wurtzite indium phosphide (P6_3mc) by r²SCAN → average volume per atom 26 Å³/atom; vs observed: InP (F-43m): volume 25.41 Å³/atom (diffraction)
Ce2N2Se (P-3m1) by HSE06 → average volume per atom 18 Å³/atom
PtInGa (F-43m) by PBEsol → average volume per atom 19 Å³/atom
Ga2CrAlO6 (R3) by OFR2 → average volume per atom 9 Å³/atom